| Formula | Space group | Case | experiment | Functional | Remark | Highest-frequency Γ mode without LO–TO splitting [cm⁻¹] |
|---|---|---|---|---|---|---|
| Cs₂AgRhCl₆ | Fm3̄m | - | - | PET-OMat-S (machine-learned potential) | without LO-TO splitting | 278 |
| GeBi2Te4 | R-3m | +1.5% uniaxial strain along [1-100] | unstrained GeBi2Te4 (R-3m): highest zone-centre phonon 159.8 cm⁻¹ (single crystal, 4 K, Raman scattering) | rVV10 | without LO-TO splitting | 138 |
| ZnGa₂PbN₄ | Pmm2 | - | - | GGA-PBEsol | without LO-TO splitting | 643 |
| Hf₂PdN | R3m | - | - | GGA-PBEsol | without LO-TO splitting | 534 |
| SnZrCl6 | R-3 | -0.8% uniaxial strain along [0001] | - | SOGGA | without LO-TO splitting | 323 |
| ZnV₂N₄ | Fd3̄m | - | - | GGA-PBEsol | without LO-TO splitting | 790 |
| MgHgZn2Te4 | P-4m2 | on the lattice of CdHgZn2Te4 | - | GGA-PBEsol | without LO-TO splitting | 278 |
| Pt₃GeSi₂ | Cm | - | - | GGA-PBEsol | doubtful: it relaxed to a cell whose proportions differ from the given one's by over 8%; without LO-TO splitting | 344 |
| Sn3Se2Te | P21/m | - | - | MACE-MPA-0 (machine-learned potential) | without LO-TO splitting | 151 |
| ordered Mg₀.₇₅Zn₀.₂₅Se₀.₂₅Te₀.₇₅ | Cm | -0.75% biaxial strain in the (100) plane | - | HSE06 hybrid DFT | without LO-TO splitting | 291 |
| full-Heusler MnIr₂Al | - | - | - | AM05 | without LO-TO splitting | 328 |
| LaNi₂In₂B | P4/mmm | - | - | PET-OMat-S (machine-learned potential) | without LO-TO splitting | 354 |
| NbMnFe | Imma | - | - | MACE-MPA-0 (machine-learned potential) | without LO-TO splitting | 281 |
| HfNb₃N₄ | Pmmm | - | - | PET-OMAD-S (machine-learned potential) | without LO-TO splitting | 595 |
| CuSn₂ | Fm3̄m | on the lattice of IrSn2 | - | GGA-PBEsol | without LO-TO splitting | 140 |
| Ga5P2As3 | R3m | - | - | r2SCAN meta-GGA | without LO-TO splitting | 376 |